Simulation summary

At the r2SCAN level, Hf₂Si (dihafnium silicide) [I4/mcm] (+2% [110] uniaxial strain) shows a lattice constant a of 6.609 Å, a lattice constant c of 5.150 Å, a density of 11.37 g/cm³, a mean distance to the nearest neighbour of 2.730 Å, a shortest distance from Si to its first shell of neighbours of 2.575 Å and a longest distance from Si to its first shell of neighbours of 2.824 Å. When unstrained Hf2Si (I4/mcm) is measured, a = 6.553, c = 5.186 Å (polycrystal, X-ray powder diffraction) and the density is 11.685 g/cm³ (X-ray).

At the PBEsol level, MgSe₂ [C2/m] shows a lattice constant a of 6.748 Å, a lattice constant b of 4.421 Å, a lattice constant c of 5.341 Å, a density of 4.171 g/cm³, a mean distance to the nearest neighbour of 2.508 Å and a β of the conventional cell of 114.4 °.

According to PBEsol, Yb₂BiTe [R-3m] (remark: doubtful) has a lattice constant a of 4.331 Å, a lattice constant c of 22.24 Å and a mean distance from the Yb site to its 6 nearest neighbours of 3.112 Å.

According to PBEsol, InP [I4/m] (at 1 GPa) has a lattice constant a of 10.16 Å, a lattice constant c of 3.224 Å, a density of 5.819 g/cm³ and a mean distance to the nearest neighbour of 2.558 Å. When InP (F-43m) at ambient pressure is measured, the density is 4.787 g/cm³ (300 K).

At the r2SCAN level, ThTlInF₆ [P-6] (biaxially strained by +3% in the (0001) plane) shows a lattice constant a of 7.059 Å, a lattice constant c of 3.788 Å, a density of 6.758 g/cm³, a mean distance to the nearest neighbour of 2.469 Å, a shortest distance from In to its first shell of neighbours of 2.816 Å and a longest distance from In to its first shell of neighbours of 3.076 Å.

According to r2SCAN, orthorhombic lanthanum indate [Pnma] has a lattice constant a of 5.950 Å, a lattice constant b of 8.250 Å, a lattice constant c of 5.735 Å, a density of 7.119 g/cm³, a mean distance to the nearest neighbour of 2.209 Å and a shortest distance from O to its first shell of neighbours of 2.162 Å. Measurements on LaInO3 (Pnma) find a = 5.722 Å (orthorhombic perovskite, a, setting, on the paper's own axes).

According to r2SCAN, Mg2SeTe [R-3m] has a lattice constant a of 4.037 Å, a lattice constant c of 19.79 Å, a density of 4.551 g/cm³, a mean distance to the nearest neighbour of 2.825 Å, a shortest distance from Te to its first shell of neighbours of 2.920 Å and a longest distance from Te to its first shell of neighbours of 2.920 Å.

According to PBEsol, Ta6NiPt3 [Amm2] (+1.5% biaxial strain in the (100) plane) has a lattice constant a of 4.592 Å, a lattice constant b of 4.721 Å, a lattice constant c of 15.24 Å, a density of 17.39 g/cm³, a mean distance to the nearest neighbour of 2.692 Å and a shortest distance from Pt to its first shell of neighbours of 2.639 Å.

At the r2SCAN level, LaSbS₂F₂ [Pmn2₁] (biaxially strained by +2.25% in the (001) plane) shows a lattice constant a of 4.055 Å, a lattice constant b of 7.118 Å, a lattice constant c of 8.405 Å, a density of 4.967 g/cm³, a mean distance to the nearest neighbour of 2.434 Å and a longest distance from La to its first shell of neighbours of 2.393 Å.

At the r2SCAN level, VTiCN [R3m] shows a lattice constant a of 2.963 Å, a lattice constant c of 14.60 Å, a density of 5.601 g/cm³ and a mean distance to the nearest neighbour of 2.083 Å.

At the r2SCAN level, rhombohedral perovskite lanthanum aluminate shows a lattice constant a of 5.364 Å, a lattice constant c of 13.10 Å, a density of 6.529 g/cm³, a mean distance to the nearest neighbour of 2.025 Å, a shortest distance from O to its first shell of neighbours of 1.901 Å and a longest distance from O to its first shell of neighbours of 1.901 Å. When it is measured, a = 3.79 Å (pseudo-cubic perovskite, single crystal, pseudo-cubic lattice parameter) and the density is 6.51 g/cm³ (rhombohedral perovskite).

At the r2SCAN level, TaAu₃ [P4/mmm] shows a lattice constant a of 2.933 Å, a lattice constant c of 8.113 Å, a density of 18.37 g/cm³, a mean distance to the nearest neighbour of 2.876 Å and a shortest distance from Au to another atom of 2.857 Å.

At the r2SCAN level, BaPb₂F₆ [Immm] shows a lattice constant a of 4.264 Å, a lattice constant b of 6.008 Å, a lattice constant c of 12.72 Å, a density of 6.785 g/cm³ and a mean distance to the nearest neighbour of 2.566 Å.

At the r2SCAN level, Mg₃Ir₂RhGa₃ [P-62m] shows a lattice constant a of 7.253 Å, a lattice constant c of 3.056 Å, a density of 9.177 g/cm³ and a mean distance to the nearest neighbour of 2.641 Å.

According to PBEsol, AuGeTe₄ [C2/m] (biaxially strained by +1.2% in the (010) plane) has a lattice constant a of 12.78 Å, a lattice constant b of 4.123 Å, a lattice constant c of 7.170 Å, a density of 8.230 g/cm³, a mean distance to the nearest neighbour of 2.822 Å and a shortest distance from Te to its first shell of neighbours of 2.785 Å.

According to r2SCAN, SnSi6C [Pm] (-0.75% biaxial strain in the (100) plane) has a lattice constant a of 6.140 Å, a lattice constant b of 3.649 Å, a lattice constant c of 6.551 Å, a density of 3.386 g/cm³, a mean distance to the nearest neighbour of 2.157 Å and a shortest distance from Sn to its first shell of neighbours of 2.538 Å.

At the r2SCAN level, GaB₄P₄Sb [Imm2] shows a lattice constant a of 3.412 Å, a lattice constant b of 3.415 Å, a lattice constant c of 24.74 Å, a density of 4.132 g/cm³ and a mean distance to the nearest neighbour of 2.064 Å.

At the r2SCAN level, HfTi₃Mo₂Pt₂ [I4mm] (biaxially strained by -1.2% in the (110) plane) shows a lattice constant a of 4.552 Å, a lattice constant c of 12.40 Å, a density of 11.69 g/cm³, a mean distance to the nearest neighbour of 2.725 Å, a shortest distance from Ti to its first shell of neighbours of 2.689 Å and a longest distance from Ti to its first shell of neighbours of 3.259 Å.

At the r2SCAN level, tetragonal silicon disulfide shows a lattice constant a of 5.543 Å, a lattice constant c of 8.696 Å, a density of 2.292 g/cm³, a mean distance to the nearest neighbour of 2.136 Å, a shortest distance from S to its first shell of neighbours of 2.136 Å and a longest distance from S to its first shell of neighbours of 2.136 Å. Experimentally, it has a = 5.42, c = 8.718 Å (X-ray diffraction). Experimentally, SiS2 (orthorhombic, Ibam) has a density of 2.02 g/cm³.

At the r2SCAN level, Pd₃Au [I4/mmm] shows a lattice constant a of 3.963 Å, a lattice constant c of 7.921 Å, a density of 13.78 g/cm³, a mean distance to the nearest neighbour of 2.801 Å, a shortest distance from Au to its first shell of neighbours of 2.801 Å and a longest distance from Au to its first shell of neighbours of 2.802 Å.

At the r2SCAN level, MgZnSe2 [R3m] (+3% biaxial strain in the (0001) plane) shows a lattice constant a of 4.222 Å, a lattice constant c of 19.74 Å, a density of 4.047 g/cm³, a mean distance to the nearest neighbour of 2.508 Å, a shortest distance from Mg to its first shell of neighbours of 2.570 Å and a longest distance from Mg to its first shell of neighbours of 2.579 Å.

At the r2SCAN level, FeSb₂ (iron diantimonide) [I4/mcm] shows a lattice constant a of 6.646 Å, a lattice constant c of 5.581 Å, a density of 8.066 g/cm³ and a mean distance to the nearest neighbour of 2.842 Å. In experiments on FeSb2 (marcasite, Pnnm), the density is 8.27 g/cm³ (from X-ray cell).

According to r2SCAN, Sn₃Ge₅ [P-4m2] (biaxially strained by -1.5% in the (110) plane) has a lattice constant a of 4.248 Å, a lattice constant c of 11.88 Å, a density of 5.572 g/cm³, a mean distance to the nearest neighbour of 2.578 Å, a shortest distance from Ge to its first shell of neighbours of 2.510 Å and a longest distance from Ge to its first shell of neighbours of 2.623 Å.

At the PBEsol level, AgGeSiAs₂P [P1] shows a lattice constant a of 3.860 Å, a lattice constant b of 5.715 Å, a lattice constant c of 6.864 Å, a density of 4.960 g/cm³, a mean distance to the nearest neighbour of 2.351 Å and a mean distance from P to its 4 nearest neighbours of 2.352 Å.

At the r2SCAN+D3(BJ) level, In₃GaSe₃S [R3m] (under 2 GPa pressure) shows a lattice constant a of 3.866 Å, a lattice constant c of 48.03 Å, a density of 5.474 g/cm³, a mean distance to the nearest neighbour of 2.548 Å, a shortest distance from Ga to its first shell of neighbours of 2.486 Å and a longest distance from Ga to its first shell of neighbours of 2.587 Å.

According to HSE06, Pb₃SnO₆ [R-3] (under 1.5 GPa pressure) has a lattice constant a of 5.884 Å, a lattice constant c of 14.12 Å, a density of 9.840 g/cm³, a mean distance to the nearest neighbour of 2.167 Å, a shortest distance from Pb to its first shell of neighbours of 2.158 Å and a longest distance from Pb to its first shell of neighbours of 2.635 Å.

According to PBEsol, Hf₄W [I4/m] has a lattice constant a of 7.734 Å, a lattice constant c of 3.377 Å, a density of 14.76 g/cm³ and a mean distance to the nearest neighbour of 2.806 Å.

At the HSE06 level, HgZn4Se4Te [Imm2] shows a lattice constant a of 4.157 Å, a lattice constant b of 4.157 Å, a lattice constant c of 29.49 Å, a density of 5.903 g/cm³ and a mean distance to the nearest neighbour of 2.519 Å.

At the r2SCAN level, zinc blende beryllium sulfide (biaxially strained by +1% in the (111) plane) shows a lattice constant a of 4.899 Å, a density of 2.320 g/cm³, a mean distance to the nearest neighbour of 2.109 Å, a shortest distance from Be to its first shell of neighbours of 2.109 Å, a longest distance from Be to its first shell of neighbours of 2.126 Å and a strain normal to the (111) plane of -0.368 %. When unstrained BeS (ZnS type, F-43m) is measured, the density is 2.36 g/cm³. When unstrained BeS (zincblende (B3), F-43m) is measured, a = 4.855 Å.

At the PBEsol level, Pt5Cu [Amm2] shows a lattice constant a of 4.551 Å, a lattice constant b of 8.166 Å, a lattice constant c of 4.711 Å, a density of 19.71 g/cm³, a mean distance to the nearest neighbour of 2.719 Å and a mean distance from Cu to its 12 nearest neighbours of 2.743 Å.

According to PBEsol, RbGaGeBrCl₅ [P1] has a lattice constant a of 6.491 Å, a lattice constant b of 6.704 Å, a lattice constant c of 7.155 Å, a density of 2.950 g/cm³ and a mean distance to the nearest neighbour of 2.502 Å.

According to PBEsol, La4Y2O9 [P3m1] has a lattice constant a of 3.824 Å, a lattice constant c of 17.86 Å, a density of 6.441 g/cm³ and a mean distance to the nearest neighbour of 2.340 Å.